Crystal  Space group  System  Theory  Remark  Result  experimental value
trigonal MgCdSSe  P3m1  Sb_Mg, substituted fraction x = 1/9  PBEsol  -  a 4.182 Å; c lattice constant 6.844 Å; ⟨d_NN⟩ (dopant site, 4-fold coordination) 2.781 Å; relative variation of the volume per atom 1.934 %  -
wurtzite GaN  P63mc  (10-10) surface, 8.3 Å film  LDA  -  conduction band minimum below the vacuum level 4.20 eV  electron affinity 4.06 eV ((10-10) face, scanning tunnelling spectroscopy in vacuum)
tetragonal platinum dibismuthide (PtBi2)  I4/mmm  (1 0 0) surface plane, thickness t = 8.5 Å  LDA  doubtful: it includes the strain energy of another functional's geometry  surface energy σ 0.76 J m-2  -
cubic ordered In0.75Ga0.25P  P-43m  H_i×, 32-atom supercell, referenced to the pure elements  PBEsol  -  E_f 1.53 eV  -